Calculated properties

[r2SCAN] YPd3Se4 (Pm-3n): lattice constant a = 6.992 angstrom
[r2SCAN] FeRh2In (Fm-3m): lattice constant a = 6.206 angstrom
[r2SCAN] Ta10Ge7 (P-31m), Zn_Ge (6-fold site), sublattice concentration 1/14: lattice constant a = 7.738 angstrom, lattice parameter c = 5.392 angstrom, mean distance between the dopant and its 6 nearest neighbours = 2.527 angstrom, relative change in volume per atom = -0.284 %
[r2SCAN] Sc10Sn3Sb3 (P31m), Al_Sb, sublattice concentration 1/9: lattice constant a = 8.408 angstrom, lattice parameter c = 6.025 angstrom, mean distance between the dopant and its 11 nearest neighbours = 3.072 angstrom, relative change in volume per atom = -0.183 %
[r2SCAN] Ga6AlAs5Sb2 (P1), Si substituting for Sb (next to 3 Al and 1 Ga), 1 in 6: lattice constant a = 4.076 angstrom, lattice constant b = 4.076 angstrom, lattice parameter c = 23.63 angstrom, mean distance between the dopant and its 4 nearest neighbours = 2.397 angstrom, relative change in volume per atom = -1.531 %
[r2SCAN] Mg9Zr3Zn2Cu22 (P31m), mid pair: lattice constant a = 8.605 angstrom, lattice parameter c = 8.027 angstrom, d_min(Zn–Zn) = 3.998 angstrom
[r2SCAN] ordered Sc0.6In0.2Ga0.2N (R3m): lattice constant a = 3.175 angstrom, lattice parameter c = 38.58 angstrom
[r2SCAN] Li5ReO6 (C2/m), Ni_Li (site 1 of 3), sublattice concentration 1/20: lattice constant a = 4.998 angstrom, lattice constant b = 8.743 angstrom, lattice parameter c = 4.971 angstrom, mean distance between the dopant and its 6 nearest neighbours = 2.072 angstrom, relative change in volume per atom = 0.326 %
[r2SCAN] SrZnSb2 (I4/mmm): lattice constant a = 4.395 angstrom, lattice parameter c = 23.20 angstrom, ρ = 5.877 g/cm^3, avg. NN distance rNN = 3.014 angstrom, minimum atomic pair distance r_min = 2.755 angstrom
[r2SCAN] tetragonal lead titanate, Sr_Pb, sublattice concentration 1/8: lattice constant a = 3.893 angstrom, lattice parameter c = 4.199 angstrom, mean distance between the dopant and its 8 nearest neighbours = 2.676 angstrom, relative change in volume per atom = -2.366 %
[HSE06] Ba2BiNbO6 (C2/m): lattice constant a = 10.43 angstrom, lattice constant b = 6.032 angstrom, lattice parameter c = 6.087 angstrom, ρ = 7.142 g/cm^3, avg. NN distance rNN = 2.164 angstrom, β angle of the conventional unit cell = 125.2 degrees
[r2SCAN] La3Se4 (I-43d), P substituting for Se, 6.25% P: lattice constant a = 9.100 angstrom, mean distance between the dopant and its 9 nearest neighbours = 3.188 angstrom, relative change in volume per atom = -0.153 %
[r2SCAN] CsTl4I5 (Immm): lattice constant a = 5.063 angstrom, lattice constant b = 7.228 angstrom, lattice parameter c = 25.53 angstrom, ρ = 5.634 g/cm^3, avg. NN distance rNN = 3.517 angstrom, minimum atomic pair distance r_min = 3.487 angstrom
[r2SCAN] scandium(III) sulfide (Fddd), Si_S (site 2 of 2), sublattice concentration 1/24: lattice constant a = 7.443 angstrom, lattice constant b = 10.40 angstrom, lattice parameter c = 22.17 angstrom, mean distance between the dopant and its 4 nearest neighbours = 2.776 angstrom, relative change in volume per atom = 0.420 %
[r2SCAN] niobium monosulfide (P-3m1), F_S, sublattice concentration 1/18: lattice constant a = 3.286 angstrom, lattice parameter c = 6.685 angstrom, relative change in volume per atom = 0.108 %
[r2SCAN] Ba2Pd6AlSb (R-3m): lattice constant a = 6.894 angstrom, lattice parameter c = 17.09 angstrom, ρ = 7.521 g/cm^3, avg. NN distance rNN = 2.652 angstrom, minimum atomic pair distance r_min = 2.493 angstrom
[r²SCAN+rVV10] 2H-tin disulfide (P-3m1), Mn_Sn, sublattice concentration 1/9: lattice constant a = 3.631 angstrom, lattice parameter c = 5.954 angstrom, mean distance between the dopant and its 6 nearest neighbours = 2.402 angstrom, relative change in volume per atom = -1.779 %
[r2SCAN] MgAg2GeO4 (I-4), Au_Mg, sublattice concentration 1/4: lattice constant a = 5.031 angstrom, lattice parameter c = 8.814 angstrom, mean distance between the dopant and its 4 nearest neighbours = 2.300 angstrom, relative change in volume per atom = 1.443 %
[r2SCAN] ZrS2 (C2/m): lattice constant a = 18.90 angstrom, lattice constant b = 3.714 angstrom, lattice parameter c = 5.952 angstrom
[HSE06] CaV2O5 (Pmmn) (remark: not the ground state): lattice constant a = 3.570 angstrom, lattice constant b = 11.31 angstrom, lattice parameter c = 5.031 angstrom; vs experimental value: a = 3.6 Å (X-ray diffraction, on the paper's own axes)
[PBEsol] rhombohedral Ba2BiTaO6, Li_Bi, sublattice concentration 1/4: lattice constant a = 5.952 angstrom, lattice parameter c = 14.51 angstrom, mean distance between the dopant and its 6 nearest neighbours = 2.240 angstrom, relative change in volume per atom = -4.423 %
[PBEsol] CoTi2S4 (C2/m): lattice constant a = 12.29 angstrom, lattice constant b = 3.313 angstrom, lattice parameter c = 5.711 angstrom, ρ = 4.533 g/cm^3, avg. NN distance rNN = 2.305 angstrom, β angle of the conventional unit cell = 116.9 degrees; vs experimental value: b = 3.404 Å (neutron powder diffraction, on the paper's own axes)
[r2SCAN] Ba2TlNbO6 (I4/m), In_Tl, sublattice concentration 1/4: lattice constant a = 5.924 angstrom, lattice parameter c = 8.437 angstrom, mean distance between the dopant and its 6 nearest neighbours = 2.184 angstrom, relative change in volume per atom = -1.032 %
[r2SCAN] AlB2-type MgB2 (P6/mmm), Sn substituting for Mg, 1 in 24: lattice constant a = 3.076 angstrom, lattice parameter c = 3.516 angstrom, mean distance between the dopant and its 12 nearest neighbours = 2.532 angstrom, relative change in volume per atom = 0.638 %
[PBEsol] tetragonal SrTiO3 (I4/mcm): lattice constant a = 5.496 angstrom, lattice parameter c = 7.816 angstrom; vs experimental value: a = 5.511, c = 7.796 Å (diffraction)
[HSE06] ordered In0.75Ga0.25Se0.75S0.25, 2D sheet: lattice constant a = 3.930 angstrom, lattice constant b = 13.61 angstrom, height difference Δz between the highest and lowest atoms = 5.437 angstrom
[HSE06] Ca2CdSb2 (Cmc21): lattice constant a = 4.636 angstrom, lattice constant b = 17.50 angstrom, lattice parameter c = 7.408 angstrom, ρ = 4.820 g/cm^3, avg. NN distance rNN = 2.983 angstrom, minimum atomic pair distance r_min = 2.835 angstrom
[r2SCAN] GeSi6C (Amm2), Bi_Ge, sublattice concentration 1/4: lattice constant a = 3.714 angstrom, lattice constant b = 7.472 angstrom, lattice parameter c = 10.44 angstrom, mean distance between the dopant and its 4 nearest neighbours = 2.561 angstrom, relative change in volume per atom = 2.272 %
[r2SCAN] Sc2Ru3Sn (P-3m1), Ag substituting for Ru (next to 6 Sc and 2 Sn), 1 in 18: lattice constant a = 4.562 angstrom, lattice parameter c = 5.451 angstrom, mean distance between the dopant and its 8 nearest neighbours = 2.858 angstrom, relative change in volume per atom = 0.864 %
[PBEsol] CaIn2SnBi2 (Pmc21): lattice constant a = 4.603 angstrom, lattice constant b = 10.79 angstrom, lattice parameter c = 7.134 angstrom, ρ = 7.555 g/cm^3, avg. NN distance rNN = 3.135 angstrom, minimum atomic pair distance r_min = 3.025 angstrom
[r2SCAN] In (P63/m): lattice constant a = 8.979 angstrom, lattice parameter c = 4.830 angstrom
[r2SCAN] Ti6CuAl5 (Cmmm): lattice constant a = 3.920 angstrom, lattice constant b = 11.71 angstrom, lattice parameter c = 8.203 angstrom